cubic ZrBaO3 by r2SCAN -> theoretical band gap 3.73 eV [experiment: band gap 5.0 eV (perovskite, powder, optical spectroscopy)]
orthorhombic La3GeTe2 in Fddd by HSE06 -> theoretical band gap 0.00 eV
rhombohedral Al2Mg3O6 in R-3m by r2SCAN -> theoretical band gap 4.31 eV
RaSc2Os in Cmcm by r2SCAN -> theoretical band gap 0.00 eV
tetragonal Nb2AlLa2K2O10 in I4/mmm by r2SCAN -> theoretical band gap 0.00 eV
monoclinic LiP3H2 in Cc, start: r²SCAN by GW (G₀W₀@r2SCAN) -> theoretical band gap 3.42 eV
tetragonal InHgMgCuS4 in I-4 by HSE06 -> theoretical band gap 1.61 eV
TiPt5Si in P4/mmm by LDA -> theoretical band gap 0.00 eV
tetragonal VNa3Se4 in P-42_1c by r2SCAN+rVV10 -> theoretical band gap 0.85 eV
Hf4Au2Zn in Cmmm by r2SCAN -> theoretical band gap 0.00 eV
Lu2Hf2O7 in Cm, start: r²SCAN by GW (G₀W₀@r2SCAN) -> theoretical band gap 5.88 eV
rhombohedral Sc4LiNa2RbO8 in R3m by HSE06 -> theoretical band gap 4.20 eV
cubic PbCa2O4 in Fd-3m by HSE06 -> theoretical band gap 2.34 eV [experiment: PbCa2O4 (orthorhombic, Pbam): band gap 2.94 eV (powder)]
Sc8SbO4(AsO4)7 in I-42m by r2SCAN -> theoretical band gap 4.11 eV
triclinic Sn2OHCl2F3 in P1 by HSE06 -> theoretical band gap 4.15 eV
trigonal Ga2BeN2 in P3m1 by HSE06 -> theoretical band gap 2.13 eV
tetragonal In8BeCd15Cu8S32 in P-4 by r2SCANh -> theoretical band gap 1.40 eV
tetragonal Cd2Pd2IrZr2 in I4/mmm by r2SCAN -> theoretical band gap 0.00 eV
ZnAl2SnP4 in I-4 by HSE06 -> theoretical band gap 2.05 eV
tetragonal Al5Y2LaO12 in I4_1/acd by r2SCAN -> theoretical band gap 4.77 eV
monoclinic Ca2NaRbI6 in C2/m by HSE06 -> theoretical band gap 4.70 eV
monoclinic Nd4C3O4 in P2/m by HSE06 (remark: 4f levels left out) -> theoretical band gap 1.38 eV
LiBiO3 in Pnna by HSE06 -> theoretical band gap 2.28 eV [experiment: LiBiO3 (Pccn): band gap 1.63 eV]
trigonal TiAg2S3 in P31m by HSE06 -> theoretical band gap 1.37 eV
Sc4TlPbB6 in P3m1 by r2SCAN -> theoretical band gap 0.00 eV
ZnGa2GeAs4 in I-42m by r2SCAN -> theoretical band gap 0.77 eV
Ti3Sn12OsO32 in Fmmm by r2SCANh -> theoretical band gap 1.77 eV
triclinic Al25Cu5TeS39 in P1 by HSE06 -> theoretical band gap 2.40 eV
CaMgMo6Se8 in P-1 by HSE06 -> theoretical band gap 1.81 eV
Cs2Pd3Se4 in Fmmm by r2SCANh -> theoretical band gap 1.81 eV
hexagonal In3Y2DyO9 in P6_3cm by HSE06 (remark: 4f levels left out) -> theoretical band gap 3.58 eV
cubic CO2 in Pa-3 by HSE06 -> theoretical band gap 8.73 eV